compound; space group; system; theory; remark; result; experiment
Ag2CuAsO4; P1, No. 1; substitutional cadmium impurity at the copper site (Cd_Cu), 12.5% Cd substitution; HSE06; -; "calculated widest gap near the Fermi level 0.904 eV; calculated gap between filled and empty levels 0.000 eV"; -
ordered GeS0.25Se0.75; Pc, No. 7; neutral selenium on the sulfur site (Se_S), 32-atom host supercell; DD-RSH-CAM; -; "calculated widest gap near the Fermi level 1.350 eV; calculated gap between filled and empty levels 1.350 eV"; GeS0.25Se0.75 (alloy, Pnma): band gap 1.27 eV (nanostructure, diffuse reflectance)
NaY2AgSe4; P2/m, No. 10; neutral selenium vacancy (V_Se) (next to 1 Ag, 2 Na and 3 Y), 32-atom host supercell; PBEsol; -; "calculated widest gap near the Fermi level 1.484 eV; calculated gap between filled and empty levels 1.484 eV"; -
anti-ReO3 cuprous nitride; -; substitutional manganese impurity at the copper site (Mn_Cu), sublattice concentration 1/24; HSE12s; doubtful: the moment doesn't fit the electron count, so bands are partly filled on this k-mesh; "calculated widest gap near the Fermi level 0.831 eV; calculated gap between filled and empty levels 0.000 eV; net spin moment of the cell 4.5 μB; largest spin moment on one atom 3.965 μB"; undoped Cu3N (Pm-3m): band gap 1.75 eV
MgZn2S3; Pmn21, No. 31; -; HSE06; -; "calculated widest gap near the Fermi level 3.553 eV; calculated gap between filled and empty levels 3.553 eV"; -
Pt2CuS4; P2/m, No. 10; -; r2SCAN+D3(BJ); -; "calculated widest gap near the Fermi level 0.303 eV; calculated gap between filled and empty levels 0.303 eV"; -
ZnIn2GeO6; R3; -; rev-vdW-DF2; -; "calculated widest gap near the Fermi level 1.444 eV; calculated gap between filled and empty levels 1.444 eV"; -
Na4RuH6; R-3c, No. 167; -; HSE06; -; "calculated widest gap near the Fermi level 3.411 eV; calculated gap between filled and empty levels 3.411 eV"; -
Mg2CoWO6; R3, No. 146; -; r2SCAN0; -; "calculated widest gap near the Fermi level 4.744 eV; calculated gap between filled and empty levels 4.744 eV; largest spin moment on one atom 2.691 μB"; -
hexagonal BaTiO3; P63/mmc; Cr substituting for Ti (site 1 of 2), 1 in 6; HSE06; doubtful; calculated widest gap near the Fermi level 1.618 eV; BaTiO3 (P4mm): band gap 3.3 eV (n-type)
AlB4P3As2; R3m, No. 160; substitutional nitrogen impurity at the arsenic site (N_As) (4-fold site), sublattice concentration 1/14; HSE06; -; "calculated widest gap near the Fermi level 0.728 eV; calculated gap between filled and empty levels 0.728 eV"; -
tetradymite-type Sb2SeTe2; R-3m; Ti substituting for Sb, 1 in 14; HSE06+D3(BJ); doubtful; "calculated widest gap near the Fermi level 0.393 eV; net spin moment of the cell 1 μB"; undoped Sb2SeTe2 (R-3m): band gap 0.34 eV (296 K, optical transmission)
thortveitite-type scandium digermanate; C2/m, No. 12; substitutional manganese impurity at the germanium site (Mn_Ge), sublattice concentration 1/6; HISS; -; "calculated widest gap near the Fermi level 3.830 eV; calculated gap between filled and empty levels 3.830 eV; net spin moment of the cell 3 μB; largest spin moment on one atom 2.569 μB"; -
GeSb2Te4; R3m; -; HSE06; -; "calculated widest gap near the Fermi level 0.416 eV; calculated gap between filled and empty levels 0.416 eV"; -
zircon-type scandium orthovanadate; I41/amd, No. 141; substitutional sodium impurity at the vanadium site (Na_V), sublattice concentration 1/8; r²SCAN; doubtful; calculated widest gap near the Fermi level 1.401 eV; undoped ScVO4 (I41/amd): optical gap 3.49 eV (77 K, lowest band of the luminescence excitation spectrum)
CsCl2; I4/mmm; Ba substituting for Cs, 1 in 10; B1WC; -; "calculated widest gap near the Fermi level 2.232 eV; calculated gap between filled and empty levels 2.232 eV; net spin moment of the cell 1 μB; largest spin moment on one atom 0.390 μB"; -
SrAg2SeTe; P3m1, No. 156; neutral tellurium on the selenium site (Te_Se), 30-atom host supercell; TPSSh; -; "calculated widest gap near the Fermi level 1.116 eV; calculated gap between filled and empty levels 1.116 eV"; -
Ca2BeN2; I4/mmm, No. 139; -; AM05; -; "calculated widest gap near the Fermi level 1.029 eV; calculated gap between filled and empty levels 1.029 eV"; -
CaY2Se4; P2/m, No. 10; substitutional phosphorus impurity at the selenium site (P_Se) (5-fold site), sublattice concentration 1/16; HSE06; -; "calculated widest gap near the Fermi level 1.171 eV; calculated gap between filled and empty levels 0.706 eV; net spin moment of the cell 1 μB; largest spin moment on one atom 0.554 μB"; -
calcium magnesium nitride (CaMg2N2); P-3m1, No. 164; -; HSE03; -; "calculated widest gap near the Fermi level 3.051 eV; calculated gap between filled and empty levels 3.051 eV"; band gap 3.2 eV (trigonal P-3m1, powder, 300 K, diffuse reflectance)
hexagonal InGaO3; -; substitutional rhenium impurity at the indium site (Re_In), sublattice concentration 1/8; r²SCAN; doubtful: the moment doesn't fit the electron count, so bands are partly filled on this k-mesh; "calculated widest gap near the Fermi level 1.242 eV; calculated gap between filled and empty levels 0.000 eV"; undoped InGaO3 (β-Ga2O3 type, C2/m): band gap 3.3 eV (approximate)
RbScS2O8; P-3, No. 147; neutral hydrogen interstitial defect (H_i), 36-atom host supercell; DD-RSH-CAM; doubtful: the cells may differ in a second way, such as a distortion that only some of them made, so their differences needn't come from the stated change; "calculated widest gap near the Fermi level 9.078 eV; calculated gap between filled and empty levels 9.078 eV"; -
PtGeTe; Pca21, No. 29; -; mTASK; -; "calculated widest gap near the Fermi level 0.273 eV; calculated gap between filled and empty levels 0.273 eV"; -
Ga2B3N5; Cm; Zn substituting for Ga (site 1 of 2), 1 in 6; HSE06; -; "calculated widest gap near the Fermi level 3.816 eV; calculated gap between filled and empty levels 0.000 eV"; -